First-principles data

| Compound | Symmetry | Case | Functional | Result | observed |
|---|---|---|---|---|---|
| Sc<sub>2</sub>SnS<sub>4</sub> | P4/mmm, tetragonal | nitrogen on the sulfur site (next to 4 Sc and 2 Sn), 12.5% N-doped | r²SCAN | unit-cell edge length a 5.160 angstrom; cell length c 5.197 angstrom; average distance from the impurity site to the 6 nearest atoms 2.421 angstrom; volume change per atom -7.444 % | - |
| scheelite SmVO<sub>4</sub> | - | - | GGA-PBEsol | unit-cell edge length a 5.080 angstrom; cell length c 11.34 angstrom; density 6.023 g/cc; mean NN distance 1.836 angstrom; minimum interatomic distance 1.722 angstrom | a = 5.109 Å (powder, X-ray diffraction) |
| Ca<sub>2</sub>PtGe<sub>2</sub> | C2/m, monoclinic | tin on the germanium site (4-fold site), 1 of 12 replaced | r²SCAN | unit-cell edge length a 10.72 angstrom; b 4.403 angstrom; cell length c 10.56 angstrom; average distance from the impurity site to the 4 nearest atoms 2.746 angstrom; volume change per atom 1.517 % | - |
| Nb3Rh | Pm-3n | Pd substituting for Nb, 1 in 24 | r²SCAN | unit-cell edge length a 5.135 angstrom; average distance from the impurity site to the 14 nearest atoms 2.980 angstrom; volume change per atom -0.786 % | - |
| gamma-InSe | R3m, rhombohedral | lead on the selenium site (site 2 of 2), 1 of 14 replaced | r²SCAN+D3(BJ) | unit-cell edge length a 4.098 angstrom; cell length c 24.70 angstrom; average distance from the impurity site to the 3 nearest atoms 2.806 angstrom; volume change per atom 1.291 % | - |
| CoCu<sub>3</sub>Al<sub>6</sub> | P3m1, trigonal | silicon on the aluminum site (site 6 of 6), 1 of 18 replaced | r²SCAN | unit-cell edge length a 4.064 angstrom; cell length c 9.870 angstrom; average distance from the impurity site to the 6 nearest atoms 2.422 angstrom; volume change per atom -0.415 % | - |
| Zr<sub>4</sub>SiC<sub>2</sub> | Cmcm, orthorhombic | chlorine on the carbon site, 1 of 8 replaced | r²SCAN | unit-cell edge length a 3.497 angstrom; b 11.25 angstrom; cell length c 11.77 angstrom; average distance from the impurity site to the 6 nearest atoms 2.536 angstrom; volume change per atom 2.101 % | - |
| NbPtS<sub>3</sub>Se | Pm, monoclinic | - | r²SCAN+D3(BJ) | unit-cell edge length a 5.656 angstrom; b 3.477 angstrom; cell length c 5.917 angstrom; density 6.611 g/cc; mean NN distance 2.419 angstrom; average bond length from Se to its 4 closest atoms 2.733 angstrom | - |